Simulation summary

Cd5S3Se2 (Cm) was studied in PBE, where its a-axis lattice constant equals 14.15 Å, its b lattice parameter equals 4.266 Å, its c-axis length equals 10.45 Å, its density equals 4.939 g/cm3, its ⟨dNN⟩ equals 2.589 Å and its conventional unit cell angle β equals 119.6 degrees.
Within PBE, Sb substituting for Pb in PbSiGe2 (Pmm2) (1 in 8) is found to have an a-axis lattice constant of 4.199 Å, a b lattice parameter of 4.269 Å, a c-axis length of 6.077 Å, a ⟨dNN⟩ (dopant site, 4-fold coordination) of 2.678 Å and a lattice volume change on a per-atom basis of 0.162 %.
Within r2SCAN+D3(BJ), BiSbSe2Te (R3m) is found to have an a-axis lattice constant of 4.174 Å, a c-axis length of 29.62 Å, a density of 6.870 g/cm3, a ⟨dNN⟩ of 2.900 Å and a mean interlayer distance of 9.873 Å. When it is measured, a = 4.16, c = 29.41 Å (powder XRD of crushed crystals).
Ti2GaAl (Pmmm) was studied in PBE, where its a-axis lattice constant equals 2.825 Å, its b lattice parameter equals 4.030 Å and its c-axis length equals 5.627 Å.
Within PBEsol, CoNiSi4 (R-3m) is found to have an a-axis lattice constant of 3.777 Å, a c-axis length of 18.55 Å, a density of 4.999 g/cm3, a ⟨dNN⟩ of 2.296 Å and a shortest interatomic distance of 2.282 Å.
Hf2CoCuGe2 (R3m) was studied in PBEsol, where its a-axis lattice constant equals 4.118 Å and its c-axis length equals 20.17 Å.
Within r2SCAN, palladium diselenide (Pa-3) is found to have an a-axis lattice constant of 6.237 Å, a density of 7.236 g/cm3, a ⟨dNN⟩ of 2.466 Å and an average distance between Se and its 4 nearest neighbours of 2.561 Å. In experiments on PdSe2 (distorted pyrite-type orthorhombic, Pbca), the density is 6.77 g/cm³.
Within rev-vdW-DF2, GeBiSbTe4 (Cm) is found to have an a-axis lattice constant of 27.87 Å, a b lattice parameter of 4.322 Å, a c-axis length of 7.488 Å, a density of 6.755 g/cm3, a ⟨dNN⟩ of 2.989 Å and a conventional unit cell angle β of 95.12 degrees.